DFT results

When Er1 O4 P1 (#141) is calculated with DFT-r2SCAN (remark: doubtful: it includes the strain energy of another functional's geometry), the formation energy per atom is -3.21 eV atom⁻¹. Measurements on it find a formation enthalpy of -1985 kJ/mol (powder, 298 K, oxide-melt drop solution calorimetry).
When Ba1 Hg1 Pb1 Sr1 (#216) is calculated with PET-OMAD-S (machine-learned potential), the atomic volume is 34.1 A^3/atom.
We ran DFT-r2SCAN on Pb2 S5 Se2 Zn5 (#160) and found that its hole effective mass mh* harmonically averaged over directions is 0.435 m_e.
We ran PET-OMat-S (machine-learned potential) on Cu1 In3 Lu4 (#123) and found that its Voigt–Reuss–Hill shear modulus is 33.09 GPa, its VRH Young's modulus is 84.35 GPa, its single-crystal elastic constant C11 is 98.83 GPa, its single-crystal elastic constant C12 is 39.42 GPa, its single-crystal elastic constant C13 is 50.50 GPa and its single-crystal elastic constant C33 is 83.41 GPa.
When Ba2SrFe3O9 (P-3m1) (+0.75% shear strain between [11-20] and [1-100]) is calculated with DFT-HSE06, the density of states within about 0.4 eV of the Fermi energy is 0.091 states/eV per atom, the spin polarization P close to the Fermi level is 96.16 % and the maximum atom-resolved spin moment is 3.716 Bohr magnetons.
When Am1 Cl2 (#14) is calculated with DFT-r2SCAN, the magnetization M is 2.33 Bohr magnetons per atom.
When IrNi4Ag (P3m1) is calculated with MACE-MPA-0 (machine-learned potential), the Voigt–Reuss–Hill shear modulus is 73.78 GPa, the VRH Young's modulus is 196.6 GPa, the single-crystal elastic constant C11 is 354.5 GPa, the single-crystal elastic constant C12 is 188.6 GPa, the single-crystal elastic constant C13 is 107.6 GPa and the single-crystal elastic constant C33 is 280.5 GPa.
When Cu1 Fe1 Mg2 O3 Se1 (#129) is calculated with optPBE-vdW, the density of states within about 0.4 eV of the Fermi energy is 0.406 states/eV per atom, the spin polarization P close to the Fermi level is -57.49 % and the maximum atom-resolved spin moment is 2.835 Bohr magnetons.